{"compound": "triclinic NbTaAl2N4O2", "space_group": "No. 1", "system": "under uniaxial strain of -2.4% in the [100] direction", "method": "GGA-PBEsol", "theoretical E_gap [eV]": 2.82}
{"compound": "MoReSe4", "system": "sheet, +2.25% uniaxial strain along a shortest lattice vector", "method": "GGA-PBE", "theoretical E_gap [eV]": 0.00}
{"compound": "Li2TaNbO6", "space_group": "R-3", "system": "+1.5% uniaxial strain along [11-20]", "method": "HSE06@PBE", "theoretical E_gap [eV]": 4.69}
{"compound": "monoclinic AlInAsP", "space_group": "No. 6", "method": "HSE06", "theoretical E_gap [eV]": 1.70}
{"compound": "orthorhombic TiZrSrBaO6", "space_group": "No. 25", "system": "under uniaxial strain of -0.75% in the [001] direction", "method": "HSE06", "theoretical E_gap [eV]": 3.93}
{"compound": "SnSi5Ge5C", "space_group": "Pm", "system": "+1% uniaxial strain along [100]", "method": "r²SCAN", "theoretical E_gap [eV]": 0.00}
{"compound": "tetragonal HfSi5N8", "space_group": "No. 82", "method": "PBE0@PBE", "theoretical E_gap [eV]": 5.50}
{"compound": "tetragonal TiZrPb2O6", "space_group": "No. 123", "method": "LDA", "theoretical E_gap [eV]": 1.56}
{"compound": "ScNiBi", "space_group": "F-43m", "system": "on the lattice of ScNiSb", "method": "HSE06", "remark": "doubtful: the run may have ended in a false, metastable or unconverged electronic or spin state", "theoretical E_gap [eV]": 0.22}
{"compound": "monoclinic P4S5", "space_group": "No. 11", "system": "under uniaxial strain of -0.75% in the [001] direction", "method": "PBE0", "theoretical E_gap [eV]": 3.98}
{"compound": "cubic ReO3", "system": "under 10 GPa pressure", "method": "SCAN", "theoretical E_gap [eV]": 0.00, "expt.": "ReO3 (Pm-3m) at ambient pressure: band gap = 0 eV (a metal, no gap)"}
{"compound": "zinc blende AlP", "space_group": "No. 216", "system": "under 6 GPa pressure", "method": "HSE06@PBE", "theoretical E_gap [eV]": 2.20, "expt.": "AlP (F-43m) at ambient pressure: band gap = 2.5 eV (4 K, excitonic edge of the indirect gap)"}